Calculations on TaMoC₂ (R3̄m) (at 6 GPa) with PET-MAD-S 1.6 (machine-learned potential) yield a volume of 10.5 Å³ per atom.

Calculations on MoAl (R3̄m) with MACE-MPA-0 (machine-learned potential) yield a volume of 15.4 Å³ per atom.

Measurements on InP (F-43m) find a volume of 25.41 Å³/atom (diffraction). Calculations on InP with r²SCAN yield a volume of 25.7 Å³ per atom.

With r²SCAN, we obtain for Zr₅Al₂C₃ (R3̄m) (+1.5% axial strain in the [112̄0] direction) a volume of 16.7 Å³ per atom.

With MACE-MPA-0 (machine-learned potential), we obtain for PtNiGe2 (Pmc21) (+2.4% biaxial strain in the (001) plane) a volume of 15.7 Å³ per atom.

With r²SCAN, we obtain for Si₂GeO₆ (C222) a volume of 14.5 Å³ per atom.

In experiments on CoHf (Pm-3m), the volume is 15.84 Å³/atom (diffraction). Calculations on CsCl-type CoHf with MACE-MPA-0 (machine-learned potential) (remark: not the ground state) yield a volume of 15.6 Å³ per atom.

Calculations on TaNbS₅ (I4mm) (at 3 GPa) with GGA-PBEsol yield a volume of 31.7 Å³ per atom.

With PET-MAD-S 1.6 (machine-learned potential), we obtain for InGa₂N₃ (Cmc2₁) a volume of 12.6 Å³ per atom.

With PBE+U, we obtain for Cr₅Fe₃O₁₄ (P31m) a volume of 15.5 Å³ per atom.

With GGA-PBEsol, we obtain for NiAl₇ (I4/mmm) ((001)-plane biaxial strain: +1.2%) a volume of 15.2 Å³ per atom.

As measured, CaMgC2O6 (R-3) has a volume of 10.67 Å³/atom (diffraction). Calculations on dolomite CaMgC₂O₆ with GGA-PBEsol yield a volume of 10.6 Å³ per atom.